La2AsSb (space group P4/mmm), (110) surface, 9.4 Å film | PBEsol | surface energy 0.58 J/m2
monoclinic Rb$_2$Li$_2$ThO$_4$ (space group #12), fluorine substitutional on oxygen (4-fold site), 1/16 substitution | r²SCAN+D4 (remark: doubtful: it includes the strain energy of another functional's geometry) | substitution energy 1.07 eV
orthorhombic IrAsTe (space group #29) | HSE06 | calculated band gap 1.36 eV
rhombohedral FeRh$_4$Si$_2$ (space group #166), zinc substitutional on iron, 1/4 substitution | HSE06 (remark: doubtful: it includes the strain energy of another functional's geometry) | substitution energy -0.06 eV
hexagonal Y$_3$MnAl$_3$Ge$_2$ (space group #189) | TM | density of states within about 0.4 eV of the Fermi level 0.460 states/eV per atom | spin polarisation near the Fermi level -41.99 % | largest spin moment on one atom 2.135 μB
(11-20)-oriented trigonal ordered Mg$_{0.5}$Hg$_{0.5}$Te surface (space group #156), t$_{film}$ = 9.2 Å | HSE06 | surface energy 0.20 J/m2
CaY3Bi4 (space group P2/c), (110) surface, 11.2 Å film | r2SCAN | work function 4.43 eV
SrYSb (space group I4/mmm) | PBEsol | density of states within about 0.2 eV of the Fermi level 1.244 states/eV per atom
monoclinic Y$_3$Zn$_2$Ga$_4$ (space group #12), tantalum substitutional on yttrium (site 2 of 2), 1/9 substitution | r²SCAN+SOC | density of states within about 0.4 eV of the Fermi level 0.422 states/eV per atom
trigonal ordered Ge$_{0.25}$Si$_{0.75}$ (space group #156), neutral silicon vacancy (site 4 of 6), supercell of 32 atoms, under germanium-rich conditions | AM05 (remark: doubtful: it includes the strain energy of another functional's geometry) | defect formation energy 3.22 eV
TaPd (space group P4/nmm), (100) surface, 6.6 Å film | r2SCAN | mean distance to the nearest neighbour 2.654 Å | distance between the film's outermost nuclei 4.993 Å | shortest distance between two atoms 2.642 Å
(010)-oriented monoclinic Sr$_2$PdAg surface (space group #11), t$_{film}$ = 4.6 Å | r2SCAN | surface energy 0.66 J/m2
orthorhombic ordered Ba$_{1.5}$Sr$_{0.5}$SnO$_4$ (space group #38) | PBEsol | volume 15.9 Å³/atom
rhombohedral Nb$_3$Mo$_3$CoAl (space group #146), neutral interstitial nitrogen, 32-atom host supercell, chemical potentials taken from the elemental phases | r²SCAN+rVV10 (remark: doubtful: it includes the strain energy of another functional's geometry) | defect formation energy -0.83 eV
(10-10)-oriented rhombohedral CaLa$_2$ZrO$_6$ surface (space group #148), t$_{film}$ = 6.9 Å | r²SCAN+D3(BJ)-ATM | electron affinity 1.76 eV
CaMg2AsSb (space group P3m1) | HSE06 | calculated band gap 1.58 eV
(010)-oriented orthorhombic Ca$_2$VO$_4$ surface (space group #55), t$_{film}$ = 9.2 Å | PET-OMat-S (machine-learned potential) | surface energy 1.18 J/m2
(11-20)-oriented trigonal ScCuSe$_2$ surface (space group #156), t$_{film}$ = 7.8 Å | HSE06 | surface energy 0.50 J/m2
ScRh6As4 (space group P-6m2), neutral Rh vacancy (4-fold site), 33-atom cell, from the pure elements | SevenNet-0 (machine-learned potential) | defect formation energy 0.63 eV
trigonal Ni$_2$In$_3$ (space group #164), antimony substitutional on nickel, 1/12 substitution | LDA | density of states within about 0.4 eV of the Fermi level 0.326 states/eV per atom
monoclinic RuRh$_2$Co$_2$Al$_5$ (space group #8) | GAM (remark: doubtful: it includes the strain energy of another functional's geometry) | energy of formation -0.77 eV/atom
monoclinic Sb$_4$Te$_3$ (space group #12) | HSE06+D3(BJ) | calculated gap between filled and empty levels 0.016 eV
K5AuO2Te (space group P4/mmm) | OFR2 | volume 28.9 Å³/atom
D024 TiPt$_3$ | MEAM (force field) | volume 15.3 Å³/atom; vs lab value: TiPt3 (P-3m1): volume 14.61 Å³/atom (diffraction)